DFT results

ordered HfVGe0.5Si0.5 in P4mm, tetragonal was studied in WC, where its N(E) within ~0.2 eV of EF equals 0.443 states/eV per atom.
Within HSE06@PBE, TaNbO5 in Cmcm, orthorhombic (at 2 GPa) is found to have a computed lowest direct bandgap of 3.250 eV.
Experiment gives unstrained GaN (hexagonal, P63mc) a band gap of 3.5 eV (0 K). α-GaN (-0.5% biaxial strain in the (0001) plane) was studied in HSE06@PBE, where its computed lowest direct bandgap equals 3.244 eV.
Within DFT-r2SCAN, stannite Cu2CdGeSe4 (+1.5% biaxial strain in the (110) plane) is found to have a lattice strain perpendicular to the (110) planes of -1.208 %.
Within DFT-PBEsol, In2CrO6 in P-31m, trigonal (remark: without LO-TO splitting) is found to have a highest optical phonon frequency at Γ of 736 cm^-1.
Within PBE+D3(BJ), ordered Hf0.75Zr0.25SSe in P3m1, trigonal (+0.8% biaxial strain in the (0001) plane) is found to have a mh* (harmonic average over directions) of 0.331 m₀, an energy relative to the unstrained structure of 1.291 meV atom⁻¹ and a mean in-plane stress σ∥ (positive = tensile) of 1.188 GPa.
Within PET-OMat-S (machine-learned potential), Hf2ZrNb2N5 in R3m, rhombohedral is found to have a ΔHf of -1.49 eV/atom.
NbPO5 in P4/nmm, tetragonal (-2% biaxial strain in the (001) plane) was studied in HSE06@PBE, where its computed Eg equals 5.48 eV.
Within SCAN, SiGe in P3m1 (+3.6% uniaxial strain along [11-20], other dimensions held) is found to have an energy relative to the unstrained structure of 14.54 meV atom⁻¹ and a σ_uniaxial (tensile > 0) of 5.882 GPa.
HfZrCN in P4/mmm, tetragonal was studied in DFT-PBEsol, where its wavenumber of the lowest-lying optical phonon at the Brillouin zone centre (negative if imaginary) equals 187.0 cm^-1.
Within PET-OMAD-S (machine-learned potential), GaInAsSb in R3m is found to have a ΔHf of -0.09 eV/atom.
ScBN2 in R3m was studied in MACE-MPA-0 (machine-learned potential), where its single-crystal elastic constant C11 equals 36.12 GPa, its single-crystal elastic constant C12 equals 296.9 GPa, its single-crystal elastic constant C13 equals 149.9 GPa, its single-crystal elastic constant C33 equals 416.4 GPa and its single-crystal elastic constant C44 equals -140.9 GPa.
Measurements on unstrained V5B2Si (I4/mcm) find a volume of 11.38 Å³/atom (diffraction). Within DFT-r2SCAN, T2-V5B2Si (-1% uniaxial strain along [110]) is found to have a cell volume per atom of 11.0 Å³ per atom.
Within DFT-PBEsol, Na2SnWO6 in R-3, rhombohedral (+1.5% biaxial strain in the (0001) plane) is found to have a lattice strain perpendicular to the (0001) planes of -1.090 %.
PbSiCSn in Pmm2, orthorhombic was studied in DFT-PBEsol, where its ΔHf equals 0.40 eV/atom.
InAl2N3 in Cm, monoclinic (-0.8% biaxial strain in the (100) plane) was studied in DFT-PBE, where its cell volume per atom equals 12.1 Å³ per atom.